Computed values

- Sc3CuO6 (P-1): LDA+U volume 10.4 Å^3/atom
- Mg$_{2}$CdNi$_{3}$Zn$_{2}$ (Immm): r²SCAN+rVV10 volume 13.7 Å^3/atom
- ordered Ga$_{0.5}$Al$_{0.5}$N (R3m), -1% (0001) biaxial strain: PET-OMat-S (machine-learned potential) volume 11.0 Å^3/atom
- CdI2-type HfS$_{2}$, pressure: 6 GPa: DFT-LDA volume 18.6 Å^3/atom
- L12 VRh$_{3}$, under uniaxial strain of -1.2% in the [001] direction: PET-MAD-S 1.6 (machine-learned potential) volume 13.4 Å^3/atom [lab value: unstrained VRh3 (Pm-3m): volume 13.66 Å³/atom (diffraction)]
- MoCo$_{3}$Si$_{4}$ (R3): HSE06 hybrid DFT volume 11.7 Å^3/atom
- HfIr$_{7}$ (Fm-3m): r²SCAN+SOC volume 14.7 Å^3/atom
- MgCu$_{2}$GeTe$_{4}$ (I-42m), pressure: 8 GPa: DFT-LDA volume 24.3 Å^3/atom
- TiNiGe (Pnma), -1% uniaxial strain along [010]: r2SCAN meta-GGA volume 13.7 Å^3/atom
- hexagonal diamond Sn (P6$_{3}$/mmc): GFN1-xTB (tight binding) volume 34.5 Å^3/atom [lab value: Sn (I41/amd): volume 27.06 Å³/atom (298 K, diffraction)]
- Mg3Se2Te (Imm2): HSE06 hybrid DFT volume 28.5 Å^3/atom
- SrAu$_{2}$Al (R-3m): r2SCAN meta-GGA volume 23.8 Å^3/atom